DFT results

Formula; Space group; Case; Theory; Remark; E_f [eV/atom]; measured
As2S3 (arsenic(III) sulfide); -; isolated sheet; WC; doubtful: it includes the strain energy of another functional's geometry; -0.09; -
AlGaP2 (aluminum gallium phosphide); Cm, no. 8; -; PET-MAD-S 1.6 (machine-learned potential); -; -0.63; -
ZrHf2S5Te; Cm, no. 8; isolated sheet, number of layers: 1; LDA; doubtful: it includes the strain energy of another functional's geometry; -1.57; -
PtSSe; P2_1/m, no. 11; -; rev-vdW-DF2; doubtful: it includes the strain energy of another functional's geometry; -0.41; -
HfTiSi4; Amm2; -; PBEsol; -; -0.66; -
NbSTe; R3m, no. 160; isolated sheet, number of layers: 1; optB86b-vdW; doubtful: it includes the strain energy of another functional's geometry; -0.72; -
Mg2AgCuAs2 (magnesium silver copper arsenide); P-4m2, no. 115; -; PBE; -; -0.30; -
Si3CGe2; P3m1, no. 156; -; PET-OMat-S (machine-learned potential); -; 0.32; -
BaSrMg2 intermetallic; Cm, no. 8; -; PBE; -; -0.02; -
Ba2SrCaNb4O12; I4/mmm; -; optB86b-vdW; doubtful: it includes the strain energy of another functional's geometry; -3.00; -
MgZn3O4; P3m1; -; SevenNet-l3i5 (machine-learned potential); -; -1.74; -
Ba4BiAs; Cmcm; -; PBE; -; -0.81; -
CrAsBr; R3m, no. 160; -; MS2; doubtful: it includes the strain energy of another functional's geometry; -0.22; -
Co2Cu2Al intermetallic; I4/mmm, no. 139; -; PET-OMat-S (machine-learned potential); -; -0.07; -
BiSbSeTe2; R3m, no. 160; isolated sheet, number of layers: 1; r2SCAN+D3(BJ); -; -0.21; -
ScPdZnAl intermetallic; F-43m, no. 216; -; PBE; -; -0.66; -
BaAu2 intermetallic; P6/mmm, no. 191; -; PBE+D3(BJ); doubtful: it includes the strain energy of another functional's geometry; -0.66; -
GaAlAs2; Pmc21; -; PBEsol; -; -0.36; -
Al4In4S3Se5; Pm, no. 6; -; PBE+D3(BJ); -; -0.61; -
YTaO4 (yttrium tantalate); P2/c, no. 13; -; LDA; -; -3.67; formation enthalpy -2067 kJ/mol (M' monoclinic, powder, 298 K, oxide melt solution calorimetry with literature oxide enthalpies)
VMoN2; P-3m1; -; PBE; -; -0.77; -
MoReS4; Pm; sheet, 1 layer; PBE+D3(BJ); -; -0.60; -
SnCSi22; P1, no. 1; -; r²SCAN; -; 0.07; -
ScGaAlN3; P3m1; -; LDA; doubtful: it includes the strain energy of another functional's geometry; -1.37; -
Ge2BiSb3Te8; Cm, no. 8; -; PBEsol; doubtful: it includes the strain energy of another functional's geometry; -0.11; -
LiOsO3 (lithium osmate); R-3c, no. 167; -; MACE-MPA-0 (machine-learned potential); -; -1.47; -
Nb4Zn3Al6Si3 (niobium zinc aluminum silicide); Pmm2, no. 25; -; PET-OMat-S (machine-learned potential); -; -0.33; -
HfScW2V2 intermetallic; Imm2, no. 44; -; r²SCAN; -; 0.04; -
HfSnO4 (hafnium tin oxide); I4_1md, no. 109; -; PBE; doubtful: it includes the strain energy of another functional's geometry; -2.48; -
cubic gallium(III) arsenide; -; -; r²SCAN; doubtful: it includes the strain energy of another functional's geometry; -0.45; formation enthalpy -17 kcal/mol (298 K)
Ge3Sb2S3Te3; Cm, no. 8; -; LDA; doubtful: it includes the strain energy of another functional's geometry; -0.11; -
YPt5 intermetallic; P6/mmm, no. 191; -; PBEsol; -; -0.65; -